* β-Si3N4 (P63/m), (0001) surface, 5.9 Å film: HSE06@PBE valence band maximum below the vacuum level 7.01 eV
* ZrTiO4 (Pmma), (100) surface, 3.9 Å film: r2SCAN meta-GGA valence band maximum below the vacuum level 7.41 eV
* silicon dioxide (SiO2) (Pna2_1, orthorhombic), (010) surface, film 7.1 angstroms in thickness: DFT (PBE) valence band maximum below the vacuum level 8.03 eV; vs measured: SiO2 (amorphous): ionisation energy = 9.4 eV
* SnBiSbTe4 (R3m, rhombohedral), nanosheet, layer number N = 1: rev-vdW-DF2 valence band maximum below the vacuum level 5.18 eV
* ordered Na0.5Li0.5AlSe2 (C222_1, orthorhombic), (100) surface, film 9.1 angstroms in thickness: r²SCAN+rVV10 valence band maximum below the vacuum level 5.04 eV
* Si2CN4 (Aea2, orthorhombic), (100) surface, film 13.8 angstroms in thickness: HSE06@PBE valence band maximum below the vacuum level 7.46 eV
* ZrTiSnSe6, nanosheet: DFT (PBEsol) valence band maximum below the vacuum level 5.59 eV
* ordered Sn0.5Ge0.5Te (Cm, monoclinic), (010) surface, film 6.5 angstroms in thickness: HSE06 hybrid DFT valence band maximum below the vacuum level 4.67 eV
* beta-silicon carbide, (110) surface, H-terminated 4.6 Å slab: PBE+D3(BJ) valence band maximum below the vacuum level 5.24 eV
* orthorhombic zinc monoantimonide, (001) surface, film 4.0 angstroms in thickness: HSE06@PBE valence band maximum below the vacuum level 4.81 eV
* ordered MoSe1.5Te0.5 (Pmc2_1, orthorhombic), nanosheet, 2 ML: PBE+D3(BJ) (remark: doubtful) valence band maximum below the vacuum level 4.52 eV
* ScInO3 (R3c, rhombohedral), (11-20) surface, film 5.4 angstroms in thickness: BLYP valence band maximum below the vacuum level 6.15 eV
* ordered MgS0.8Se0.2 (R3m, rhombohedral), (11-20) surface, film 6.0 angstroms in thickness: r2SCAN meta-GGA valence band maximum below the vacuum level 6.22 eV
* cubic aluminium phosphide, (110) surface, film 5.8 angstroms in thickness: PBE+D3(BJ) valence band maximum below the vacuum level 5.46 eV
* alpha-GeSe (Pnma), sheet, 3 layers: rev-vdW-DF2 valence band maximum below the vacuum level 4.72 eV; vs measured: GeSe (orthorhombic layered, Pnma): ionisation energy = 5.48 eV (XPS)
* Pb4S3O, nanosheet: LAK valence band maximum below the vacuum level 3.95 eV